Computed values

| Compound | Symmetry | System | Theory | Remark | Result | measured |
|---|---|---|---|---|---|---|
| LaAlPb | I4_1md | - | rev-vdW-DF2 | - | calculated bandgap 0.00 eV | - |
| Ti6AlSiC4 | P-6m2 | - | DFT-PBEsol | - | electronic DOS in a window of about ±0.4 eV centered on the Fermi energy 0.307 states/eV per atom | - |
| 4H-SiC | - | at 4 GPa | DFT-HSE06 | - | calculated bandgap 3.20 eV | SiC (4H, P63mc) at ambient pressure: band gap = 3.1 eV (298 K) |
| BaLaGaO4 | I4mm | +3% [001] uniaxial strain, lateral dimensions fixed | DFT-PBE | - | static k value 41.4 | - |
| Mn5Si3-type Y5Si3 | - | -1% axial strain in the [0001] direction | PET-OMAD-S (machine-learned potential) | - | energy relative to the unstrained structure 0.708 meV/atom; longitudinal stress in uniaxial tension (+) or compression (−) -0.944 GPa | - |
| Ga3AlP4 | P-4m2 | - | PET-OMAD-S (machine-learned potential) | without LO-TO splitting | top zone-centre optical mode 444 cm⁻¹ | - |
| SnSiO4 | Cc | - | PW91 | - | calculated bandgap 2.89 eV | - |
| tetragonal NaBH4 | P4_2/nmc | P42/nmc before relaxation | DFT-PBEsol | without LO-TO splitting | top zone-centre optical mode 2410 cm⁻¹ | NaBH4 (Fm-3m): highest zone-centre phonon = 2340 cm⁻¹ (powder, 295 K, Raman) |
| PbBr2 | P3m1 | - | r2SCAN+rVV10 | - | Voigt–Reuss–Hill shear modulus 7.09 GPa; VRH-averaged elastic modulus E 18.57 GPa; elastic modulus C11 30.20 GPa; elastic modulus C12 13.51 GPa; elastic modulus C13 11.65 GPa | - |
| CeRuPO | P4/nmm | at 10 GPa | DFT-PBEsol | - | largest single-site spin moment (m_max) 0.190 Bohr magnetons | - |
| W2Ir3Co3 | Amm2 | - | PET-OMat-S (machine-learned potential) | - | bulk modulus B_0 299 GPa | - |
| BaAl2ZrO6 | P2_1/m | at 1.5 GPa | DFT-PBEsol | - | unit cell dimension a 5.299 Å; lattice constant b 9.571 Å; cell length c 5.354 Å; ρ 4.630 g/cm³; mean nearest-neighbour distance 1.866 Å; shortest O nearest-neighbour distance 1.735 Å | - |
| LaCuOTe | P4/nmm | - | DFT-PBEsol | - | mean atomic volume 19.6 A^3/atom | - |
| SnAsSe3 | - | sheet, +2.4% uniaxial strain in its plane, at right angles to a shortest lattice vector | HSE03 | - | VBM depth below vacuum 5.41 eV | - |
| Sc3FeSi3 | Pnma | - | DFT-PBE | - | formation energy per atom -0.76 eV per atom | - |
| L12 Fe3Ni | - | - | SevenNet-0 (machine-learned potential) | - | mean atomic volume 11.6 A^3/atom | - |